Ti2O(PO4)2 (P-1): theory against experiment

### Volume
| source | value | notes |
|---|---|---|
| r²SCAN | 15.27 Å³/atom | calculated |
| expt. | 14.88 Å³/atom | diffraction |